| Compound | Symmetry | System | Functional | Volume [Å³/atom] | lab value |
|---|---|---|---|---|---|
| In2IBr | C2/m | 2 + 2 superlattice | DFT (PBEsol) | 32.5 | - |
| MoN (molybdenum nitride) | P63/mmc | - | SevenNet-0 (machine-learned potential) | 10.2 | MoN (P63mc): volume = 10.01 Å³/atom (diffraction) |
| 4H-ZnS | P63mc | - | DFT (PBE) | 20.2 | volume = 19.81 Å³/atom (4-layer polytype, diffraction) |
| SnSi2GeO8 | P-4m2 | 1 + 1 superlattice | rigid-ion Morse (force field) | 20.6 | - |
| WMoSe2Te2 | P3m1 | - | DFT-LDA | 21.4 | - |
| Ni2MnFe | P-6m2 | 1 + 1 superlattice | DFT (PBEsol) | 10.5 | - |
| Ti2MoWSe8 (titanium molybdenum tungsten selenide) | P-6m2 | 2 + 2 superlattice | rev-vdW-DF2 | 21.2 | - |
| hcp Co | - | - | DFT (PBEsol) | 10.3 | volume = 11.07 Å³/atom (diffraction) |
| TaNb3C2N2 | Pmm2 | 2 + 2 superlattice | DFT (PBE) | 11.0 | - |
| HfSeS | P-3m1 | 4 + 4 superlattice | PET-OMAD-S+D3(BJ) (machine-learned potential) | 21.3 | - |
| TaNbC2 (tantalum niobium carbide) | Pmm2 | - | DFT (PBEsol) | 11.3 | - |
| HfZrTaNbSe8 | Pm | 2 + 2 superlattice | rev-vdW-DF2 | 23.1 | - |
| In2Al2SbAsP2 | Pmm2 | 1 + 1 superlattice | DFT (PBEsol) | 25.4 | - |
| Sr2Ca2As2O | I4/mmm | 1 + 1 superlattice | MACE-MPA-0+D3(BJ) (machine-learned potential) | 25.5 | - |
| paraelectric SbSI | - | - | vdW-DF-cx | 28.2 | volume = 29.49 Å³/atom (diffraction) |
| MoNi3 | Pmmn | - | DFT-LDA | 11.1 | volume = 11.90 Å³/atom (diffraction) |
| SrMnO3 (strontium manganese oxide) | P63/mmc | - | MACE-MPA-0 (machine-learned potential) | 12.9 | - |
| Y3Si2F | P-4m2 | - | DFT (PBEsol) | 22.7 | - |
| beta-Mg3As2 | - | - | MACE-MPA-0 (machine-learned potential) | 21.9 | Mg3As2 (Pn-3m): volume = 22.70 Å³/atom (diffraction) |
| Cs4LiAgBi2 intermetallic | C2/m | 1 + 1 superlattice | PET-MAD-S 1.6 (machine-learned potential) | 44.4 | - |
| VNbN2 (vanadium niobium nitride) | P-6m2 | - | AM05 | 9.6 | - |
| Li2HfV intermetallic | Pmmm | - | PET-OMAD-S (machine-learned potential) | 16.7 | - |
| Sc4AlGaN6 (scandium aluminum gallium nitride) | P4/nmm | 2 + 2 superlattice | SevenNet-0 (machine-learned potential) | 10.7 | - |
| SnSiGe2 | P3m1 | - | GFN1-xTB (tight binding) | 25.7 | - |